Within SevenNet-0 (machine-learned potential), Zn5S2SeTe2 in Cm (+1% biaxial strain in the (001) plane) is found to have a strain energy E$_s$ of 1.016 meV per atom and a direction-averaged in-plane stress σ$_{ip}$ (positive for tension) of 0.664 GPa.

Within PET-OMAD-S+D3(BJ) (machine-learned potential), GaScIn$_2$N$_4$ in R3m is found to have a volume of 11.2 Å³ per atom.

Within PBEsol, GaRu$_2$V in Fm$\bar{3}$m is found to have a formation energy from the elements of -0.46 eV/atom.

Within PET-OMAD-S+D3(BJ) (machine-learned potential), CdZn$_3$O$_2$S$_2$ in C2 (biaxially strained by +1% in the (001) plane) is found to have a strain energy E$_s$ of 0.999 meV per atom and a direction-averaged in-plane stress σ$_{ip}$ (positive for tension) of 1.026 GPa.

Within HSE06, InAlMn in Imma (remark: not the ground state) is found to have a formation energy from the elements of 0.09 eV/atom.

ZrGe in Cmcm (-3% biaxial strain in the (001) plane) was studied in LDA, where its electronic density of states near the Fermi level (within about 0.2 eV) equals 0.312 states/eV per atom, its mean magnitude of the group velocity on the Fermi surface equals 4.444 10⁵ m/s, its strain energy E$_s$ equals 26.73 meV per atom and its direction-averaged in-plane stress σ$_{ip}$ (positive for tension) equals -8.104 GPa.

In$_4$AuPtSc$_6$ in I4/mmm was studied in r2SCAN+rVV10+SOC, where its electronic density of states near the Fermi level (within about 0.4 eV) equals 0.681 states/eV per atom.

Experiment gives unstrained TiSi2 (Fddd) a volume of 14.14 Å³/atom (diffraction). Within rMS-RPBEl, C49 TiSi$_2$ in Cmcm (+1.5% strain applied along the [001] axis) is found to have a volume of 14.4 Å³ per atom.